crystal & symmetry & system & experimental value & theory & remark & volume [Å³/atom] \\
\hline
monoclinic Ni4In3Sn3 intermetallic & P2/m, #10 & 1/1 superlattice & - & HSE06 & - & 17.8 \\
B1 YN & - & - & volume 14.65 Å³/atom (diffraction) & MS-B86bl & - & 14.8 \\
rocksalt CaO & - & - & volume 13.95 Å³/atom (298 K, diffraction) & PBEsol & - & 13.6 \\
orthorhombic SrAg2Al intermetallic & Cmcm, #63 & - & - & r²SCAN & - & 23.8 \\
TaNbAl6 & P4/mmm & 1 + 1 superlattice & - & PBEsol & - & 15.6 \\
tetragonal nickel palladium platinum silicide Ni2PdPtSi2 & P4mm, #99 & 1/1 superlattice & - & PBEsol & - & 12.5 \\
orthorhombic Nb2NiPt intermetallic & Pmm2, #25 & 1/1 superlattice & - & r²SCAN & - & 15.3 \\
tetragonal Ta4MoWFe2 intermetallic & P4/mmm, #123 & 1/1 superlattice & - & r²SCAN & doubtful & 15.7 \\
cubic VC & - & - & volume 9.14 Å³/atom (diffraction) & LDA & - & 8.6 \\
monoclinic BaSr2CaIr4 intermetallic & Pm, #6 & 2/2 superlattice & - & PET-OMAD-S (machine-learned potential) & - & 27.0 \\
MgRu2CoC & P4/mmm & - & - & MACE-MPA-0 (machine-learned potential) & - & 12.4 \\
orthorhombic IrCd4 intermetallic & Ccce, #68 & - & - & PBEsol & - & 23.2 \\